Calculated properties

Calculations on ScPt2Zn (space group No. 139) with HISS yield a density of states N(E) averaged over approximately EF ± 0.2 eV of 0.221 states/eV per atom, an average Fermi velocity of 9.651 10⁵ m/s, a G_Hill of 79.26 GPa, an isotropic Young's modulus in the Voigt–Reuss–Hill (VRH) scheme of 206.7 GPa, an elastic constant C11 of 237.0 GPa and an elastic constant C12 of 150.1 GPa. With DFT (r2SCAN), we obtain for CaGe (space group No. 63) an average volume per atom of 24.6 Å3/atom. With hybrid DFT (HSE06), we obtain for BeCd2HgTe4 (space group No. 121) a maximum phonon frequency at Γ (simulation cell) of 424.8 cm⁻¹ and a mixing energy relative to BeCd3Te4 and BeHg3Te4 in the I-42m structure of 0.818 meV/atom. With hybrid DFT (HSE06), we obtain for Mg2CdHgTe4 (space group No. 156) (under biaxial strain of +2% in the (0001) plane) a theoretical band gap of 1.24 eV. Calculations on ScNi (space group Pm-3m) with DFT (PBEsol) yield an average volume per atom of 15.2 Å3/atom. In the lab, it shows a volume of 15.94 Å³/atom (diffraction). Calculations on Au3Al (space group No. 194) with SCAN yield a theoretical band gap of 0.00 eV. With DFT (PBEsol), we obtain for Rb4ZnAs2 (space group No. 166) an elastic constant C13 of 6.66 GPa, an elastic constant C33 of 35.79 GPa, an elastic constant C44 of 4.01 GPa, a Poisson's ratio (Hill) of 0.298, a longitudinal sound velocity vl (polycrystalline) of 2.677 km s⁻¹ and a transverse acoustic velocity vT in polycrystalline form of 1.435 km s⁻¹. Calculations on Mg3Se2Te (space group No. 44) with AM05 yield an electron band mass of 0.18 mₑ. Calculations on wolframite-type InVO4 (under biaxial strain of +1.5% in the (100) plane) with DFT (r2SCAN) yield a theoretical band gap of 1.89 eV. Calculations on InGa3Al4N8 (space group No. 160) with DFT (r2SCAN) yield a lowest optical phonon frequency at Γ (imaginary shown as negative) of 56.60 cm⁻¹, an average high-frequency dielectric constant of 5.051 and a directionally averaged long-wavelength refractive index of 2.247. With DFT-LDA, we obtain for PtNiSe4 (space group No. 12) a density of states N(E) averaged over approximately EF ± 0.2 eV of 0.428 states/eV per atom. With BEEF-vdW, we obtain for BaAg2Ge2 (space group No. 139) a density of states N(E) averaged over approximately EF ± 0.2 eV of 0.385 states/eV per atom. With DFT (PBEsol), we obtain for Ti2GaSb3 (space group No. 115) a formation energy from the elements of -0.45 eV atom⁻¹. Calculations on LaYCu2S4 (space group No. 164) (under biaxial strain of +0.75% in the (11-20) plane) with DFT (PBEsol) yield a strain energy per atom of 1.010 meV/atom and a direction-averaged in-plane stress σip (positive for tension) of 0.809 GPa. With DFT (r2SCAN), we obtain for TiPdGe (space group No. 189) (under biaxial strain of +3.6% in the (0001) plane) (remark: without LO-TO splitting) a highest optical phonon frequency at Γ of 247 cm⁻¹. Calculations on CuRh2Zn (space group No. 119) with DFT (PBEsol) yield a total magnetic moment per atom of 0.10 μB per atom. With HSE03, we obtain for ordered Cd0.5Hg0.5S (space group No. 115) (remark: doubtful: it includes the strain energy of another functional's geometry) a mixing energy relative to CdS and HgS in the F-43m structure of 0.670 meV/atom. With MS2, we obtain for Zr4GaSi (space group No. 97) (remark: doubtful: it includes the strain energy of another functional's geometry) a formation energy from the elements of -0.65 eV atom⁻¹. Calculations on CsLiCdSe2 (space group I-4m2) with TM yield an electron band mass of 0.21 mₑ. Calculations on Zr3NbN4 (space group No. 221) with DFT (r2SCAN) yield a lowest optical phonon frequency at Γ (imaginary shown as negative) of 142.2 cm⁻¹. Calculations on Ag4ZnCuAl2 (space group No. 65) (at the lattice parameters of Pd4ZnCuAl2) with DFT (PBEsol) yield a lowest optical phonon frequency at Γ (imaginary shown as negative) of -63.86 cm⁻¹. With PET-OMAD-S (machine-learned potential), we obtain for MgBe2S3 (space group Cc) a K0 of 78 GPa. With r2SCAN+D3(BJ), we obtain for LuAuO2 (space group No. 194) a directional harmonic mean hole mass ⟨1/mh*⟩⁻¹ of 0.686 mₑ. Calculations on MgCdSi2As4 (space group No. 82) with PET-OMAD-S (machine-learned potential) yield a K0 of 63 GPa. With DFT (PBEsol), we obtain for ordered Hf0.5Zr0.5O2 (space group No. 115) (superlattice with 1/1 periodicity) an average volume per atom of 11.0 Å3/atom. With AM05, we obtain for SrIrNiB2 (space group No. 119) a density of states N(E) averaged over approximately EF ± 0.2 eV of 0.397 states/eV per atom. Calculations on Mn3Si (space group No. 221) with hybrid DFT (HSE06) (remark: doubtful) yield a lowest optical phonon frequency at Γ (imaginary shown as negative) of 171.0 cm⁻¹. Calculations on YGe2NbO8 (space group I-4m2) with DFT-LDA yield an average volume per atom of 11.8 Å3/atom. With HSEsol, we obtain for Rb2MgCdF6 (space group Fm-3m) (+2.25% biaxial strain in the (001) plane, other dimensions held) a theoretical band gap of 6.96 eV. Calculations on Y2ScNa3O6 (space group No. 12) (at the lattice parameters of Y2ScCu3O6) with WC yield a theoretical minimum direct band gap of 2.296 eV. With MACE-MPA-0 (machine-learned potential), we obtain for OsAlO4 (space group No. 14) a formation energy from the elements of -1.95 eV atom⁻¹. Calculations on LuSc3GaN5 (space group No. 160) with PBE0+SOC yield a theoretical band gap of 1.98 eV.